{"compound": "CuAu-ordered Ga2PAs", "system": "-3% biaxial strain in the (001) plane, other dimensions held", "method": "hybrid DFT (HSE06)", "calculated smallest direct gap [eV]": 2.092, "expt.": "GaP0.5As0.5 (alloy, F-43m): smallest direct gap = 2.04 eV (polycrystal, 1e+17 carriers per cm³, 300 K, electroreflectance)"}
{"compound": "PbSb2O6-type SrSb2O6", "space_group": "P-31m", "method": "DFT-PBEsol", "calculated smallest direct gap [eV]": 3.237}
{"compound": "Ga2AlAs3", "space_group": "I-4m2", "method": "HSE06@PBE", "calculated smallest direct gap [eV]": 1.611}
{"compound": "zinc-blende indium monophosphide", "system": "+1.5% biaxial strain in the (111) plane, other dimensions held", "method": "PBEsol+D3(BJ)", "calculated smallest direct gap [eV]": 0.503, "expt.": "unstrained InP (zinc blende, F-43m): band gap = 1.34 eV (300 K)"}
{"compound": "lonsdaleite (carbon)", "method": "PBEsol+SOC", "calculated smallest direct gap [eV]": 4.907, "expt.": "C (Fd-3m): smallest direct gap = 7.06 eV (extrapolated to 0 K, by spectroscopic ellipsometry, on type IIa diamond, or 7.14 eV by another analysis of the spectra)"}
{"compound": "alpha-lithium metagallate", "method": "GW (G₀W₀@PBE)", "calculated smallest direct gap [eV]": 6.355, "expt.": "LiGaO2 (Pna21): band gap = 5.2 eV"}
{"compound": "InAlP2", "space_group": "P-4m2", "method": "DFT (LDA)", "calculated smallest direct gap [eV]": 1.293, "expt.": "In0.5Al0.5P (zincblende random alloy, F-43m): smallest direct gap = 2.6 eV (film, low-temperature optical absorption)"}
{"compound": "GaAlN2", "space_group": "Pmc2_1", "method": "HSE06@PBE", "calculated smallest direct gap [eV]": 4.360}